How well do first-principles methods describe Ag4P2S7 (C2/c)?

Volume. Calculations give 22.15 Å³/atom with HSE06 hybrid DFT, 21.41 Å³/atom with r2SCAN meta-GGA and 20.71 Å³/atom with r2SCAN+rVV10. Measurements give 21.02 Å³/atom (diffraction).

Density. Calculations give 4.14 g/cm³ with HSE06 hybrid DFT, 4.43 g/cm³ with r2SCAN+rVV10 and 4.28 g/cm³ with r2SCAN meta-GGA. In the lab it is 4.36 g/cm³ (monoclinic, X-ray density, X-ray diffraction).